## NaTi2I6 [C2]
r2SCAN+U+rVV10 results
magnetisation: 0.11 T

## Rb2TlNpBr6 [P21/c]
r2SCAN+rVV10 results
magnetisation: 0.12 T

## Na3CeBr6 [C2]
r2SCAN+U results
magnetisation: 0.036 T

## PaMnH5 [Immm]
r2SCAN results
magnetisation: 0.019 T
spin polarisation at Fermi level: 58 %

## La2ScAu2 [P4/mbm]
r2SCAN results
magnetisation: 0.014 T
spin polarisation at Fermi level: -3 %

## V3CrMn4 [P4/mmm]
r2SCAN results
magnetisation: 0.13 T
spin polarisation at Fermi level: 33 %

## Sc6Rh2In [Immm]
r2SCAN results
magnetisation: 0.023 T
spin polarisation at Fermi level: -9 %

## C24H22CuN4O4 [P-1]
r2SCAN+rVV10 results
magnetisation: 0.023 T

## NiRhZnIn [F-43m]
r2SCAN results
magnetisation: 0.045 T
spin polarisation at Fermi level: 18 %

## Eu2ZnNiO6 [P21/c]
r2SCAN+U results
magnetisation: 1.27 T

## Tl3PaF7 [Cm]
r2SCAN results
magnetisation: 0.052 T

## Na2Ni2TiS4 [C2/m]
r2SCAN results
magnetisation: 0.13 T
spin polarisation at Fermi level: -53 %

## RbNi2F6 [Fd-3m]
r2SCAN+U results
magnetisation: 0.27 T
spin polarisation at Fermi level: 100 %

## Ca2La6CoRu [Fm-3m]
r2SCAN results
magnetisation: 0.013 T
spin polarisation at Fermi level: 5 %

## Ca6Ga2NF [Fm-3m]
r2SCAN results
magnetisation: 0.032 T
spin polarisation at Fermi level: 12 %

## Ti5NbO12 [C2/m]
r2SCAN+U results
magnetisation: 0.060 T
spin polarisation at Fermi level: 94 %

## Na2CuMnBr6 [P1]
r2SCAN+U+rVV10 results
magnetisation: 0.17 T

## V2FeAl [I4/mmm]
r2SCAN results
magnetisation: 0.59 T
spin polarisation at Fermi level: -9 %

## La3MnN5 [I4/mcm]
r2SCAN results
magnetisation: 0.088 T
spin polarisation at Fermi level: 100 %

## KCuMnBr5 [C2/c]
r2SCAN+U+rVV10 results
magnetisation: 0.20 T
spin polarisation at Fermi level: 100 %

## Ni2RhPt [P4/mmm]
r2SCAN results
magnetisation: 0.71 T
spin polarisation at Fermi level: -64 %

## La4IrIn [C2/c]
r2SCAN results
magnetisation: 0.037 T
spin polarisation at Fermi level: 2 %

## Na3Sr2EuBiAs2 [Amm2]
r2SCAN+rVV10 results
magnetisation: 0.32 T

## SrFeO3 [C2/m]
r2SCAN+U results
magnetisation: 0.066 T
spin polarisation at Fermi level: 98 %
measured: SrFeO3 (Pm-3m): saturation moment per atom 0.7 μB (in a saturating field, 4 K, pulsed-field magnetization along [111])